DFT results

ordered Ba$_2$Al$_{0.5}$In$_{0.5}$SnBi [Pm] | PET-OMAD-S (machine-learned potential) | volume 36.8 Å³ per atom
Mg4CuGa [I422], +1.6% biaxial strain in the (110) plane | vdW-DF-cx | volume 19.6 Å³ per atom
IrPrSi [P4/nmm] | PET-OMat-S (machine-learned potential) | volume 21.0 Å³ per atom
AgO$_5$Te$_2$ [C2/c], +1.6% (001) biaxial strain | r²SCAN+D3(BJ) | volume 15.2 Å³ per atom
1T-PdSe2 [P-3m1], +2% uniaxial strain along [1-100] | DFT-LDA | volume 18.8 Å³ per atom [experimental value: unstrained PdSe2 (Pbca): volume 21.20 Å³/atom (diffraction)]
Ru2CuAl6 [C2/c] | r²SCAN+SOC | volume 16.4 Å³ per atom
Na$_2$SSe$_3$SnZn [Cm] | MS0 | volume 25.3 Å³ per atom
Cr3Si-type Mo$_3$Pt | DFT (PBEsol) | volume 15.2 Å³ per atom [experimental value: volume 15.50 Å³/atom (diffraction)]
AuCo$_2$In$_4$Ti$_4$ [P2/m] | BEEF-vdW | volume 18.1 Å³ per atom
Ga6P2NSb3 [P3m1] | SevenNet-0 (machine-learned potential) | volume 23.6 Å³ per atom
Co$_2$GePdSi$_2$ [P4/mmm] | r2SCAN meta-GGA | volume 12.2 Å³ per atom
ordered Mg$_{0.4}$Hg$_{0.6}$Te [I$\bar{4}$m2] | DFT (PBEsol) | volume 34.1 Å³ per atom